{"formula": "tetratantalum hafnium pentacarbide", "sg": "P6₃/mmc, hexagonal", "xc": "DFT-PBE", "atomic volume [A^3/atom]": 12}
{"formula": "marcasite-type ruthenium diantimonide", "xc": "DFT-r2SCAN", "atomic volume [A^3/atom]": 22, "observed": "volume 21.05 Å³/atom (diffraction)"}